Calculated properties

Formula, Symmetry, Case, Functional, V/N [Å^3/atom], lab value
Cs2TlBiBr6, Fm-3m, +0.75% biaxial strain in the (001) plane, DFT-PBE, 44.7, -
Mo4S3Se3Te2, P3m1, +0.8% biaxial strain in the (0001) plane, PET-OMat-S+D3(BJ) (machine-learned potential), 20.1, -
Ga2 In2 S1 Se3, "P3m1, No. 156", -, PET-MAD-S 1.6+D3(BJ) (machine-learned potential), 25.9, -
intermetallic Pt2Al3, "P-3m1, No. 164", -, EAM (force field), 16.4, -
C2 N3 Nb5, "R-3m, No. 166", (10-10)-plane biaxial strain: +2%, DFT-PBE, 11.3, -
h-BN, P63/mmc, -, vdW-DF-cx, 8.6, volume 9.04 Å³/atom (diffraction)
K, "Fm-3m, No. 225", -, DFT (LDA), 61.8, "K (Im-3m): volume 72.23 Å³/atom (78 K, diffraction)"
Mg2SnGeO6, R3, -, MACE-MPA-0 (machine-learned potential), 10.8, -
SrAg4Sb2 (strontium silver antimonide), "R-3m, No. 166", -, revPBE, 25.0, "volume 23.19 Å³/atom (295 K, diffraction)"
intermetallic MnAu2, "I4/mmm, No. 139", (001)-plane biaxial strain: +2.4%, rSCAN, 17.1, -
AlInN2 (aluminum indium nitride), "R-3m, No. 166", -, MACE-MPA-0 (machine-learned potential), 10.7, -
As1 Nb2 P1, "Cm, No. 8", -2% uniaxial deformation along [001], DFT-PBEsol, 16.2, -